First-principles data

[r²SCAN] Mg₄Bi₆O₁₃ (Amm2): volume = 15.5 Å³ per atom
[rVV10] orthorhombic germanium selenide: volume = 25.0 Å³ per atom [observed: volume 22.91 Å³/atom (diffraction)]
[r²SCAN] Zn4Si (Im-3m): density = 5.456 g/cm³, mean distance to the nearest neighbour = 2.428 Å, lattice constant a = 5.607 Å, mean distance from the Zn site to its 2 nearest neighbours = 2.428 Å
[r²SCAN] Ca₄ZnO₅ (I4), sheared by +5.4% between the [001] and [110] axes: lowest optical phonon at the zone centre (negative if imaginary) = 98.97 cm⁻¹
[PBEsol] KSrNb₂O₆ (P4/mmm): energy of formation = -2.81 eV per atom
[LDA] MgSrPdAg (R3m): energy of formation = -0.44 eV per atom
[HSE12s] PtAu₃ (Pm3̄m), in the PtPd₃ lattice: lowest optical phonon at the zone centre (negative if imaginary) = 130.5 cm⁻¹
[r²SCAN] AcSBr (P4/nmm): volume = 32.2 Å³ per atom
[HSE12s+SOC] Hf₂S (dihafnium sulfide) (P6₃/mmc), under biaxial strain of -2.4% in the (101̄0) plane: calculated band gap = 0.00 eV
[PBEsol] CdAlSiN₃ (P2₁), under biaxial strain of -3% in the (100) plane (remark: without LO-TO splitting): top optical phonon = 927 cm⁻¹
[PBEsol+D3(BJ)] CsHI2 (I4/mcm): calculated smallest direct gap = 4.121 eV
[GFN1-xTB (tight binding)] alpha-Si3N4 (P31c), +3% biaxial strain in the (11-20) plane: calculated smallest direct gap = 4.606 eV [observed: unstrained Si3N4 (P31c): optical gap 5.6 eV (powder, diffuse reflectance edge)]
[r²SCAN] Sc₂ZnO₄ (R3m): volume = 12.3 Å³ per atom
[HSE06] Mg₃NiO₄ (Pm3̄m), ε_[110] = +1.5%, uniaxial: density = 4.378 g/cm³, mean distance to the nearest neighbour = 2.086 Å, shortest distance from Mg to its first shell of neighbours = 2.086 Å, longest distance from Mg to its first shell of neighbours = 2.109 Å, mean transverse strain = -0.299 %
[PET-OMat-S (machine-learned potential)] KH2SI (Pmma): energy of formation = -0.74 eV per atom
[PBEsol] Al₅P₃As₂ (R3m), under biaxial strain of +1.2% in the (0001) plane: lowest optical phonon at the zone centre (negative if imaginary) = 55.45 cm⁻¹, mean lattice thermal conductivity at 300 K = 41.44 W/(m K), lattice thermal conductivity across the c axis at 300 K = 49.12 W/(m K), mean lattice thermal conductivity at 300 K with a single isotope of each element = 41.44 W/(m K)
[PBEsol] MgCdZnO₃ (R3m): shear modulus (Hill average) = 28.07 GPa, Young's modulus (Hill average) = 78.04 GPa, elastic constant C11 = 157.5 GPa, elastic constant C12 = 93.56 GPa, elastic constant C13 = 94.22 GPa
[PBEsol] Hf₂CN (Pmma): resistivity at 300 K = 29.7 μΩ cm
[PET-MAD-S 1.6 (machine-learned potential)] TaTiSi₂ (Amm2): bulk modulus = 168 GPa
[rMS-RPBEl] La2MgZnN (P4/mmm), at 4.5 GPa: density of states within about 0.2 eV of the Fermi level = 0.690 states/eV per atom
[PBEsol] TiInSn (Cmcm): volume = 20.2 Å³ per atom
[PBEsol+SOC] LuCo4Ga (F-43m): net moment = 0.76 μB per atom
[r²SCAN] CoPt₂Ni (C2/m): volume = 13.4 Å³ per atom
[r²SCAN] NaOsF₆ (R3̄m): hole mass (harmonic mean over directions) = 4.701 m_e, largest spin moment on one atom = 1.669 μB
[HSE06+D3(BJ)] VPtSSe₃ (Pm): calculated band gap = 0.00 eV
[r²SCAN] Hf₃TiIr₄ (Imm2), under biaxial strain of -1.5% in the (100) plane: calculated band gap = 0.00 eV
[HSE06] dhcp palladium, ε_[112̄0] = -0.8%, uniaxial: lowest optical phonon at the zone centre (negative if imaginary) = 14.08 cm⁻¹
[evGW0@r²SCAN] Al₂BP₂As (P3m1), under biaxial strain of -1% in the (101̄0) plane: calculated smallest direct gap = 2.280 eV
[PBEsol] scheelite-type lutetium orthovanadate, under biaxial strain of +2.4% in the (110) plane: volume = 11.5 Å³ per atom [observed: unstrained LuVO4 (I41/amd): volume 12.80 Å³/atom (298 K, diffraction)]
[PBEsol] Y4Ir2AgAuC2 (I4/mmm): energy of formation = -0.63 eV per atom
[r²SCAN] CaCd₂Al₂Se₆ (P1), in the CaMg₂Al₂Se₆ lattice: mean distance to the nearest neighbour = 2.462 Å, mean distance from the Cd site to its 4 nearest neighbours = 2.627 Å
[B3LYP] CdSc₂O₄ (P4̄2m): elastic constant C33 = 95.94 GPa, elastic constant C44 = 33.72 GPa, Poisson's ratio (Hill average) = 0.349